Calculated properties

Ba2BiSbO6 [C2/m] / PBEsol / volume: 16 Å³/atom [expt.: volume 15.54 Å³/atom (diffraction)]
(010) Ba2Si surface [Pnma], 10.5 Å thin film / PBEsol / electron affinity: 2.0 eV
CrPd2Au [P4/mmm], Ni-on-Cr substitution, site fraction 1/8 / r2SCAN / net spin moment of the cell: 27.15 μB / largest spin moment on one atom: 3.675 μB
Ru2Co3Ni2 [Cm] / HSE06 / magnetic moment: 1.5 μB/atom
LaAg5F8 [I-4m2] / PBEsol / elastic constant C13: 72.64 GPa / elastic constant C33: 143.1 GPa / elastic constant C44: 6.96 GPa / Poisson's ratio (Hill average): 0.436
LaZnC [C2/m], Al-on-Zn substitution, site fraction 1/8 / r2SCAN+rVV10 / substitution energy: -0.2 eV
Ru2CoAl3 [P4/mmm] / HISS / density of states within about 0.2 eV of the Fermi level: 0.334 states/eV per atom
Fe3CoNi3 [R3m] / MACE-MPA-0 (machine-learned potential) / shear modulus (Hill average): 70.17 GPa / Young's modulus (Hill average): 185.8 GPa / elastic constant C11: 289.4 GPa / elastic constant C12: 119.7 GPa / elastic constant C13: 101.5 GPa / elastic constant C33: 359.9 GPa
Zn3Sn2SiO9 [C2] / r2SCAN / volume: 15 Å³/atom
Pd3AuTe8 [C2/m], neutral Pd vacancy (site 2 of 2), cell size N_atoms = 36 / WC / density of states within about 0.4 eV of the Fermi level: 0.515 states/eV per atom
(010) double perovskite Sr2ScNbO6 surface [P2_1/c], 5.7 Å thin film / HSE03 / calculated smallest direct gap: 4.339 eV
GeSeTe [I2_12_12_1] / HSE06 / onset of strong absorption (10 per μm): 2.113 eV / reflectance at 589 nm: 40.40 % / refractive index at 589 nm: 4.442 / extinction coefficient at 589 nm: 0.440 / refractive index at 193 nm: 1.826 / extinction coefficient at 193 nm: 2.229